monoclinic K2SnGeCl6 [Pm], +1.5% (100) biaxial strain by DFT (r2SCAN) → computed E_gap 3.39 eV
rhombohedral InAlO3 [R3c], in the GaAlO3 lattice by HSE06@PBE → computed E_gap 4.60 eV
monoclinic HfSe2 [P21/c] by HSE06@PBE → computed E_gap 1.25 eV [experiment: HfSe2 (P-3m1): band gap 1.13 eV (n-type)]
tetragonal Ga2AlP3 [I-4m2], -2.4% (001) biaxial strain by DFT (PBE) → computed E_gap 1.44 eV
monoclinic ordered Zr0.25Ti0.75O2 [P2/m], -3% (010) biaxial strain by SCAN → computed E_gap 2.45 eV
Janus SnSSe, 4 GPa by PBE+D3 → computed E_gap 0.33 eV [experiment: SnSSe (alloy, P-3m1): band gap 1.59 eV (nanostructure, diffuse reflectance)]
PdSeS [P21/c], +2% uniaxial strain along [001], other dimensions held by rev-vdW-DF2 → computed E_gap 0.00 eV [experiment: unstrained PdSeS (PdS2 type): band gap 0.65 eV]
monoclinic ZrNb2MoN4 [P2/m], +1.6% axial strain in the [010] direction by DFT (PBEsol) → computed E_gap 0.00 eV
orthorhombic NiCu2Al [Cmmm] by DFT (LDA) → computed E_gap 0.00 eV
orthorhombic ordered W0.75Mo0.25S2 [Pmm2], -1.5% (010) biaxial strain by HSE06@PBE → computed E_gap 1.35 eV [experiment: W0.75Mo0.25S2 (alloy, P63/mmc): band gap 2.27 eV (1 layer, 300 K, scanning tunnelling spectroscopy)]
tetragonal CrFe4B2Si [I4/mcm], 10 GPa by DFT (r2SCAN) → computed E_gap 0.00 eV
orthorhombic PbMg3S2Se2 [Cmmm] by RPBE → computed E_gap 1.23 eV